HfW2CrN2 in P4mm, on the lattice of TiW2CrN2 by OFR2 -> density of states within about 0.2 eV of the Fermi level 0.316 states/eV per atom
NaFeAs2O6 in R3 by PBEsol (remark: not the ground state) -> mean electron mass 1.46 m_e
Ga6SeTe8 in P3m1 by r²SCAN+rVV10 -> density of states within about 0.4 eV of the Fermi level 0.395 states/eV per atom
AgKNa2O2 in I4/mmm by PBEsol -> elastic constant C33 81.87 GPa, elastic constant C44 5.31 GPa, Poisson's ratio (Hill average) 0.347
GaAl4As4Sb in Imm2, +1.5% biaxial strain in the (001) plane by PBEsol -> mean electron mass 0.11 m_e
HfNbTe8Zr2 in P2/m by rVV10 (remark: without LO-TO splitting) -> top optical phonon 216 cm-1
Mn3NbTi2 in P4/mmm, -2.25% axial strain along [001] at fixed cross-section by PET-OMat-S (machine-learned potential) -> energy relative to the unstrained cell 7.092 meV/atom, uniaxial stress, positive in tension -7.566 GPa
AlB2N2P in Imm2 by HSE06 -> density of states within about 0.2 eV of the Fermi level 0.100 states/eV per atom
HfO8Ta2Ti in P2/m by r²SCAN+rVV10 -> net moment 0.16 μB/atom
chalcopyrite As2GeMg, ε_biax = -1.2% in the (100) plane by LDA -> hole mass (harmonic mean over directions) 0.125 m_e
C3Hf5P2 in R-3m by PBEsol -> density of states within about 0.2 eV of the Fermi level 0.327 states/eV per atom
AlCCr2 in R3m by r2SCAN -> lattice constant a 2.820 Å, lattice constant c 19.02 Å, density 5.439 g/cm³, mean distance to the nearest neighbour 2.122 Å; vs observed: AlCCr2 (P63/mmc): density = 5.24 g/cm³ (theoretical (X-ray) density)
γ-CMo by r2SCAN -> bulk modulus 363 GPa
TaMo2CN2 in P3m1 by PET-OMat-S (machine-learned potential) -> volume 10.6 Å³/atom
BaGe2O6Pb in Fm-3m by r2SCAN -> shear modulus (Hill average) 119.5 GPa, Young's modulus (Hill average) 293.4 GPa, elastic constant C11 284.0 GPa, elastic constant C12 126.8 GPa, elastic constant C44 158.3 GPa, Poisson's ratio (Hill average) 0.227
CrSi in P213, -3% axial strain in the [110] direction by r2SCAN -> density 5.701 g/cm³, mean distance to the nearest neighbour 2.276 Å, shortest distance from Cr to its first shell of neighbours 2.257 Å, longest distance from Cr to its first shell of neighbours 2.830 Å, mean transverse strain 0.795 %; vs observed: unstrained CrSi (cubic, P213): density = 5.43 g/cm³ (theoretical density)
Fe2Te in Cmcm, same cell size and shape as Ni2Te by rVV10 (remark: doubtful) -> net moment 0.02 μB/atom
RbCoO6Cl in P312 by PBEsol+DMFT -> largest lasting moment of a d shell in the paramagnet 0.929 μB, largest instantaneous moment of a d shell 1.533 μB
Cu2S4SnZn in Pm by PET-OMat-S+D3(BJ) (machine-learned potential) -> volume 19.6 Å³/atom; vs observed: Cu2S4SnZn (I-4): volume = 20.02 Å³/atom (293 K, diffraction)
MnNi6Mg in P-6m2 by PBEsol -> energy of formation -0.05 eV/atom
PtCuGaAl in F-43m by r2SCAN -> energy of formation -0.49 eV/atom
Al2HfTi2Zn2 in Cm, 50% unlike-species pairs, Cm ordering by r2SCAN -> calculated band gap 0.00 eV
AsLa4Se7 in P-4m2 by SevenNet-0 (machine-learned potential) (remark: without LO-TO splitting) -> top optical phonon 151 cm-1
monoclinic benzene (C6H6) in P21/c by r²SCAN+D4 -> volume 9.3 Å³/atom; vs observed: volume = 8.31 Å³/atom (120 K, diffraction)
CCl2F3I in Cmce, +2.4% uniaxial strain along [001] by HSE06+D3(BJ) -> mean electron mass 3.00 m_e
C8H5NiS5 in P21, under an applied pressure of 6 GPa by rVV10 -> largest spin moment on one atom 0.349 μB
CuZrF6 in R-3 by r2SCAN -> net moment 0.12 μB/atom
Cd3ZnSe2Te2 in R3m by Stillinger-Weber (force field) -> elastic constant C44 21.99 GPa, Poisson's ratio (Hill average) 0.290, longitudinal speed of sound in a polycrystal 3.764 km/s, transverse speed of sound in a polycrystal 2.048 km/s, elastic Debye temperature 220.5 K
Al3AuNb2 in R-3m by MACE-MPA-0 (machine-learned potential) -> bulk modulus 161 GPa
GdCoC2 in Cc by r2SCAN -> longitudinal speed of sound in a polycrystal 6.068 km/s, transverse speed of sound in a polycrystal 3.350 km/s, elastic Debye temperature 482.3 K
GdO2 in P42/mnm by SevenNet-l3i5 (machine-learned potential) -> energy relative to the C2/m structure 355.3 meV/atom
GeW5 in Cmmm by BEEF-vdW -> energy of formation 0.22 eV/atom